First-principles data

rhombohedral ZnSeSC2O6F6 [R3, rhombohedral] by MVS → calculated band gap 5.05 eV
tetragonal TaAsO5 [P4/nmm, tetragonal], -2.4% uniaxial strain along [110] by PET-OMAD-S (machine-learned potential) → mean atomic volume 12.8 A^3/atom
La5P4As [Immm] by hybrid DFT (HSE06) → ΔE_f -1.80 eV per atom
hexagonal intermetallic Ta4Cr3 [P6/mmm, hexagonal], +2.4% uniaxial strain along [0001] by PET-OMat-S (machine-learned potential) → minimum optical phonon frequency ω_min at the Γ point (imaginary modes negative) 87.55 cm^-1
trigonal intermetallic Ni3Ga2Zn [P-3m1, trigonal] by DFT (r2SCAN) → mass density 8.930 g cm⁻³, average nearest-neighbour interatomic distance 2.460 Å, unit-cell edge length a 4.052 Å, lattice parameter c 4.981 Å, Zn-site bond length averaged over the 8 nearest neighbours 2.500 Å
ZrGa2 [P6/mmm] by DFT (r2SCAN) → mean atomic volume 17.7 A^3/atom; vs expt.: ZrGa2 (Cmmm): volume 17.69 Å³/atom (diffraction)
trigonal SnTaS3Se [P3m1, trigonal] by r2SCAN+rVV10 → density of states within about 0.2 eV of the Fermi energy 0.343 states/eV per atom
trigonal CsLiCdS2 (cesium lithium cadmium sulfide) [P3m1, trigonal] by MS1 → ΔE_f -1.09 eV per atom
Y3Cu2PdIn3 [P-62m] by DFT (r2SCAN) → mass density 7.327 g cm⁻³, average nearest-neighbour interatomic distance 2.860 Å, unit-cell edge length a 7.585 Å, lattice parameter c 3.843 Å, average distance d_avg from Cu to the 9 nearest atoms 2.942 Å, average distance d_avg from Pd to the 9 nearest atoms 2.877 Å
tetragonal MgBeSi2As4 [I-4, tetragonal] by SevenNet-l3i5 (machine-learned potential) → mean atomic volume 21.6 A^3/atom
TaNbWZn [I4/mmm] by PET-OMat-S (machine-learned potential) → compression modulus 181 GPa
tetragonal intermetallic Sr2LaCu [P4mm, tetragonal] by DFT (LDA) (remark: doubtful) → average v_F 2.193 10⁵ m/s
orthorhombic In4PBiSb2 [Amm2, orthorhombic] by r2SCAN+SOC → ΔE_f -0.18 eV per atom
In6P2AsSb3 [P3m1] by AM05 → ΔE_f -0.11 eV per atom
TaVNbRu [P4mm], on the lattice of TaVMoRu by HSEsol → calculated band gap 0.00 eV
trigonal CdBeSSe [P3m1, trigonal] by AK13 → mean electronic dielectric constant ε_∞ 5.017, directionally averaged long-wavelength refractive index 2.240